Compound  Space group  Case  Theory  Remark  Top optical phonon [cm⁻¹]  lab value
Ru₂RhPt  No. 10  -  DFT (PBEsol)  without LO-TO splitting  231  -
Hg3Zn4S7  I-4m2  -  Stillinger-Weber (force field)  without LO-TO splitting  450  -
BiNbO₄  No. 88  -  HSE06 hybrid DFT  without LO-TO splitting  810  BiNbO4 (Pnna): highest zone-centre phonon = 894 cm⁻¹ (powder, Raman scattering at room temperature)
Sc4S  R-3m  at 2 GPa  DFT (PBEsol)  without LO-TO splitting  373  -
Ba₂SrO₃  No. 164  -  PET-MAD-S 1.6+D3(BJ) (machine-learned potential)  without LO-TO splitting  417  -
In₄BiSb₃  No. 107  -  r2SCAN+D3(BJ)  without LO-TO splitting  157  -
LaFeF₆  No. 225  ε_biax = +0.8% in the (110) plane  PET-OMat-S (machine-learned potential)  without LO-TO splitting  580  -
NbWV₄  No. 216  -  DFT (PBEsol)  without LO-TO splitting  417  -